First-principles data

Calculations on AgCuIn2Bi4 (space group P3m1) with r2SCAN yield an atomic volume of 27 A^3/atom.

With PBEsol, we obtain for B11 TiAg (space group P4/nmm) an atomic volume of 17 A^3/atom. Experimentally, TiAg (P4/mmm) has a volume of 17.17 Å³/atom (diffraction).

With TM, we obtain for TaNb2N3 (space group R32) an atomic volume of 11 A^3/atom.

Calculations on Pb2CdSnS4 (space group Cmmm) with r2SCAN yield an atomic volume of 25 A^3/atom.

Calculations on Al (space group R-3m) with MACE-MPA-0 (machine-learned potential) yield an atomic volume of 23 A^3/atom. In experiments on Al (Fm-3m), the volume is 16.60 Å³/atom (diffraction).

With PBEsol, we obtain for CuMn2GeO6 (space group R3) an atomic volume of 10 A^3/atom.

Calculations on CaHfN2 (space group I4_1/amd) with HSE06 yield an atomic volume of 13 A^3/atom.

With MACE-MPA-0 (machine-learned potential), we obtain for ullmannite-type PdSbSe an atomic volume of 22 A^3/atom. Experimentally, PdSbSe (P213) has a volume of 21.02 Å³/atom (diffraction).

Calculations on Sn3S (space group Pmm2) with LDA yield an atomic volume of 26 A^3/atom.

Calculations on Ga3Al5N7Sb (space group P3m1) with PBEsol yield an atomic volume of 13 A^3/atom.

With r2SCAN, we obtain for Y4IrNi3 (space group I4/mmm) an atomic volume of 19 A^3/atom.

With rVV10, we obtain for C16H11BrO (space group P2_1/c) (pressurized to 1.5 GPa) an atomic volume of 9 A^3/atom. In experiments on C16H11BrO (P21/c) at ambient pressure, the volume is 10.64 Å³/atom (153 K, diffraction).

With HSEsol, we obtain for CdMnGe (space group P4/nmm) an atomic volume of 19 A^3/atom.

Calculations on Y2S2Te (space group Immm) with PBEsol yield an atomic volume of 29 A^3/atom.

With r2SCAN+D3(BJ), we obtain for ZrTe5 (space group Cmcm) (-1.5% [001] uniaxial strain) an atomic volume of 33 A^3/atom.

With HSE06, we obtain for Ga6AlP6As (space group R3m) (at 2 GPa) an atomic volume of 20 A^3/atom.

Calculations on Mo6Ni7 (space group R-3m) (+2% uniaxial strain along [1-100]) with PET-OMAD-S (machine-learned potential) yield an atomic volume of 13 A^3/atom.

With MACE-MPA-0 (machine-learned potential), we obtain for anti-Ruddlesden–Popper Ca4As2O (space group I4/mmm) an atomic volume of 23 A^3/atom.

With r2SCAN+SOC, we obtain for rock-salt YSe (space group Fm-3m) an atomic volume of 24 A^3/atom. In experiments on it, the volume is 23.76 Å³/atom (diffraction).

Calculations on C14 TaCo2 (space group P6_3/mmc) ((10-10) biaxial strain, ε = +3.6%) with PET-OMat-S (machine-learned potential) yield an atomic volume of 13 A^3/atom. Experiment gives unstrained TaCo2 (Fd-3m) a volume of 12.59 Å³/atom (diffraction).

Calculations on CN (space group Pnnm) (pressurized to 16 GPa) with PBEsol yield an atomic volume of 6 A^3/atom.

With PET-OMat-S (machine-learned potential), we obtain for cubic Laves phase YCo2 (space group Fd-3m) an atomic volume of 15 A^3/atom. In experiments on YCo2 (Fd-3m), the volume is 15.65 Å³/atom (diffraction).

With PET-OMat-S (machine-learned potential), we obtain for Ta2W3Ti2 (space group R-3m) an atomic volume of 17 A^3/atom.

Calculations on Pu3Si2 (space group P4/mbm) with PBEsol yield an atomic volume of 22 A^3/atom.

With vdW-DF3-opt2, we obtain for 1T-HfTe2 an atomic volume of 30 A^3/atom.

With HISS, we obtain for MnBSn (space group P2_1/m) an atomic volume of 13 A^3/atom.

Calculations on CaPbHgO2Cl2 (space group Cm) with HSE06 yield an atomic volume of 21 A^3/atom.

Calculations on CSi2 (space group P3m1) with PET-MAD-S 1.6 (machine-learned potential) yield an atomic volume of 13 A^3/atom.

Calculations on Te4As3PS2 (space group Cm) with LDA yield an atomic volume of 24 A^3/atom.

Calculations on Ca2Cu2Cr2TeS5 (space group Pm) with PBEsol yield an atomic volume of 18 A^3/atom.

With PET-OMat-S (machine-learned potential), we obtain for MgSiBi2 (space group P4/mmm) an atomic volume of 26 A^3/atom.

With PBEsol, we obtain for MnCu5Al (space group P4/mmm) (remark: not the ground state) an atomic volume of 13 A^3/atom.